At the DFT-HSE06 level, Pd2Se3 [R-3m, no. 166] (at 2 GPa) shows a density of states N(E) averaged over approximately EF ± 0.2 eV of 0.426 states/eV per atom.
At the SOGGA level, RbBrF2 [R-3m, no. 166] shows a mean atomic volume of 26.9 Å³ per atom.
According to DFT-PBEsol, Cd2CrAl3O8 [R-3m, no. 166] has a formation energy from the elements of -2.35 eV/atom.
At the DFT (LDA) level, Zr3TaPt4Pd8 [I4/mmm] shows a calculated band gap Eg of 0.00 eV.
According to DFT-PBEsol, ScPt5Ga2 [I4/mmm, no. 139] has a density of states N(E) averaged over approximately EF ± 0.2 eV of 0.223 states/eV per atom.
According to rev-vdW-DF2, Sn5Se6 [R-3m, no. 166] (+2% biaxial strain in the (0001) plane) has a density of states N(E) averaged over approximately EF ± 0.4 eV of 0.461 states/eV per atom, an E_strain of 2.791 meV atom⁻¹ and a mean in-plane stress σ∥ (positive = tensile) of 0.836 GPa.
According to DFT (LDA), Mn2InN [P6_3/mmc, no. 194] (remark: not the ground state) has a calculated band gap Eg of 0.00 eV.
According to DFT-PBEsol, BaSiAs2O8 [C2/m, no. 12] (remark: doubtful) has a hole effective mass mh* harmonically averaged over directions of 2.240 m_0.
At the revPBE0 level, BaAg2SiO3Se [Cmm2] (-2% biaxial strain in the (100) plane) shows a calculated band gap Eg of 2.34 eV.
At the r2SCAN-L level, a sheet of ordered GeS1.5Se0.5 (on the lattice of Sn2S3Se) shows a calculated band gap Eg of 0.77 eV.
According to r2SCAN+SOC, ZrPtSi [Pnma, no. 62] (+1% uniaxial strain along [001]) has a mean atomic volume of 16.4 Å³ per atom. Experimentally, unstrained ZrPtSi (Pnma) has a volume of 16.17 Å³/atom (295 K, diffraction).
At the TASK level, CaIn2Te4 [I422, no. 97] (-3% biaxial strain in the (001) plane) shows a calculated lowest direct band-gap energy E_dir of 1.549 eV.
At the HSE06+D3 level, LuI3 [P63/m] shows a calculated lowest direct band-gap energy E_dir of 3.351 eV. Measurements on LuI3 (R-3) find a band gap of 4.2 eV.
According to SevenNet-l3i5 (machine-learned potential), Co4Ni4N [I4/mmm, no. 139] (+2.4% uniaxial strain along [001]) has an E_strain of 5.035 meV atom⁻¹ and a uniaxial tensile stress (negative in compression) of 6.703 GPa.
According to WC, Ta5C3P2 [R-3m, no. 166] has a density of states N(E) averaged over approximately EF ± 0.2 eV of 0.275 states/eV per atom.
At the DFT-r2SCAN level, NpAs2 [Cmce, no. 64] shows a formation energy from the elements of -0.94 eV/atom.
At the DFT-r2SCAN level, CdOsH6 [R-3, no. 148] shows a formation energy from the elements of 0.56 eV/atom.
According to MACE-MPA-0 (machine-learned potential), Ti6MoCu [Pmmm] has a minimum optical phonon frequency ω_min at the Γ point (imaginary modes negative) of 104.2 cm⁻¹.
According to DFT-PBEsol, ordered Sc0.25Al0.5Ga0.25N [Cmmm, no. 65] has a mean atomic volume of 9.4 Å³ per atom.
At the HSE06+D3 level, OCl2 [I4_1/amd, no. 141] (at 2 GPa) shows a unit-cell edge length a of 7.422 Å, a c of 8.982 Å, a D_calc of 2.333 g/cm^3, a mean nearest-neighbour distance of 1.680 Å, a shortest O nearest-neighbour distance of 1.680 Å and a longest O–X distance (X = first-shell neighbor) of 1.680 Å.
At the DFT-PBEsol level, Lu2Fe2O3Se2 [I4/mmm, no. 139] (on the lattice of Pr2Fe2O3Se2) shows a mean nearest-neighbour distance of 2.236 Å and a mean Lu-site bond distance (CN = 4) of 2.216 Å.
At the HSE06+D3(BJ) level, Bi3Se4 [R-3m, no. 166] (at 2 GPa) shows a density of states N(E) averaged over approximately EF ± 0.2 eV of 0.314 states/eV per atom.
According to HSEsol, SrCuMnGe2 [I-4m2] has a density of states N(E) averaged over approximately EF ± 0.2 eV of 0.205 states/eV per atom, a spin polarization near the Fermi level of 34.03 % and a maximum atom-resolved spin moment of 4.171 μB.
According to DFT-PBEsol, ZrPdPb [F-43m, no. 216] (on the lattice of TiPdPb) has a ν (Hill average) of 0.337, a polycrystalline longitudinal elastic wave velocity vl of 4.823 km/s, a vt (polycrystal) of 2.389 km/s and a ΘD (elastic) of 293.4 K.